DFT results

Calculations on Ta4Nb2Mo (space group Cmmm) with DFT-r2SCAN yield a volume per atom of 18.1 Å3/atom.

Calculations on an ultrathin sheet of WMoS2Se2 (space group P2/m) (2-layer-thick film) with optB86b-vdW yield an E_vac − E_CBM of 3.75 eV.

Calculations on neutral Ga on the Al site (Ga_Al) (site 2 of 2) in Ga2Al3P5 (space group I-4m2) (supercell size: 50 atoms, reference: pure elements) with MS0 (remark: doubtful: it includes the strain energy of another functional's geometry) yield an E_f of 0.75 eV.

Calculations on Sr2Ir2CuSi3(010) (space group Amm2) (film 6.3 angstroms in thickness) with DFT (LDA) (remark: doubtful: it includes the strain energy of another functional's geometry) yield a surface energy σ of 1.69 J m-2.

With DFT-HSE06, we obtain for substitutional Ti on the Y site (Ti_Y) in LaYRu2Zn (space group Cm) (sublattice concentration 1/6) a density of electronic states g(E) within roughly 0.4 eV on either side of the Fermi level of 0.476 states/eV per atom.

With DFT-HSE06, we obtain for a neutral vacant Si site (Vac_Si) (site 3 of 3) in GeSi2 (space group Fmmm) (60-site supercell, μ_Si at the Si-rich limit) (remark: doubtful: it includes the strain energy of another functional's geometry) an E_f of 3.89 eV.

With DFT-PBEsol, we obtain for Mg5Hf3 (space group P4/mmm) (remark: without LO-TO splitting) an ω_max(Γ) of 242 cm⁻¹.

With r2SCAN+rVV10, we obtain for Ti3Ru3Ni2Al2(010) (space group Amm2) (film 8.3 angstroms in thickness) an electron work function of 4.68 eV.

Calculations on an ultrathin sheet of Cu2Sb2S5 (space group C2/m) (2-layer-thick film) with mBEEF yield an electron work function of 6.21 eV.

Calculations on Cd3Zn2S5(100) (space group Imm2) (film 7.9 angstroms in thickness) with r2SCAN+D3(BJ) yield an E_vac − E_CBM of 3.89 eV.

Calculations on an ultrathin sheet of In2Ga4Te3S3 with DFT (LDA) (remark: doubtful) yield an ionization energy of 5.78 eV.

Calculations on Mn substituting for Ti (12-fold site) in Ti6Ga2P (space group P-62m) (1 in 18) with DFT-PBEsol yield a density of electronic states g(E) within roughly 0.4 eV on either side of the Fermi level of 0.827 states/eV per atom.

With DFT-HSE06, we obtain for Pb3SnSe2Te2(010) (space group Cm) (film 8.8 angstroms in thickness) a calculated bandgap energy of 1.37 eV.

Calculations on Ga3Al2N2P3(010) (space group Cm) (film 3.6 angstroms in thickness) with DFT-HSE06 yield an average nearest-neighbor distance of 1.961 Å, a distance between the top and bottom atomic planes of the slab of 2.970 Å and a smallest interatomic separation of 1.777 Å.

With DFT-HSE06, we obtain for the (010) surface of Sc2CoSi2 (space group C2/m) (7.8 Å film) (remark: doubtful: it includes the strain energy of another functional's geometry) a surface energy σ of 2.15 J m-2.

Calculations on substitutional Ca on the Ba site (Ca_Ba) (12-fold site) in BaGe3 (space group I4/mmm) (sublattice concentration 1/8) with DFT-r2SCAN yield a length of lattice vector a of 7.925 Å, a unit cell dimension c of 12.60 Å, a mean dopant-site bond length (CN = 12) of 3.351 Å and a ΔV/V (per-atom volumes) of 1.123 %.

Calculations on the (100) surface of avogadrite (KBF4) (space group Pnma) (8.6 Å film) with DFT-HSE06 yield an E_vac − E_CBM of 0.70 eV.

Calculations on substitutional Ti on the Nb site (Ti_Nb) in NbSn5 (space group Pmma) (sublattice concentration 1/4) with DFT-r2SCAN yield an energy of substitution of -0.47 eV.

With AK13, we obtain for substitutional Cu on the Hg site (Cu_Hg) in HgCN2 (mercury(II) cyanamide) (space group P2_1/c) (sublattice concentration 1/8) a calculated largest gap near EF of 1.475 eV and a calculated energy gap between occupied and unoccupied states of 0.687 eV.

With DFT-r2SCAN, we obtain for AuInBi (space group P3m1) (remark: without LO-TO splitting) an ω_max(Γ) of 127 cm⁻¹.

With PET-OMat-S (machine-learned potential), we obtain for HfFeNiSi2 (space group I-4m2) an elastic constant C44 of 100.2 GPa, a ν_VRH of 0.283, a longitudinal sound velocity vl (polycrystalline) of 6.051 km s⁻¹, a shear sound speed (polycrystalline) of 3.327 km s⁻¹ and a Debye temperature from elastic constants of 463.9 K.

With mBEEF, we obtain for a neutral Ta-on-V antisite (site 1 of 2) in TiTaV2O6 (space group R3) (40-atom cell, from the pure elements) (remark: doubtful: it includes the strain energy of another functional's geometry) an E_f of 2.17 eV.

Calculations on CuI (space group P-3m1) with HSE06+D3 yield a volume per atom of 28.0 Å3/atom. Experimentally, CuI (F-43m) has a volume of 29.08 Å³/atom (diffraction).

Calculations on Al3PAs2(100) (space group I-4m2) (film 6.0 angstroms in thickness) with GW (G0W0 from PBEsol) yield a calculated bandgap energy of 1.30 eV.

With DFT-PBEsol, we obtain for a neutral vacant Ti site (Vac_Ti) in TiTaC2 (space group P4/mmm) (supercell size: 32 atoms) a density of electronic states g(E) within roughly 0.4 eV on either side of the Fermi level of 0.263 states/eV per atom.

With Stillinger-Weber (force field), we obtain for Cd4HgSe2Te3 (space group R3m) a volume per atom of 31.3 Å3/atom.

With DFT-PBEsol, we obtain for F substituting for O (site 8 of 9) in La4Y2O9 (space group P1) (1 in 18) (remark: doubtful: it relaxed to a cell whose proportions differ from the given one's by over 8%) a net μ_spin per cell of 1 Bohr magnetons and a maximum site-projected spin moment of 0.068 Bohr magnetons.

Calculations on In2SeS (space group Imm2) with r2SCAN+rVV10 yield a mh* (harmonic average over directions) of 0.284 m₀.

Calculations on AgLiCdSiSe4 (space group I-4) with optB86b-vdW yield a volume per atom of 24.8 Å3/atom.

Calculations on Sr2CN2F2(11-20) (space group P-3m1) (film 4.0 angstroms in thickness) with DFT (LDA) yield a calculated bandgap energy of 3.10 eV.

With HSEsol, we obtain for Ca3Ir4Sn4 (space group I-43m) a density of electronic states g(E) within roughly 0.4 eV on either side of the Fermi level of 0.400 states/eV per atom.

Calculations on Fe2Co4InGa (space group P4/mmm) with PET-OMat-S (machine-learned potential) yield a formation energy referenced to the Fm-3m phases of FeCo2Ga and FeCo2In of 7.234 meV per atom.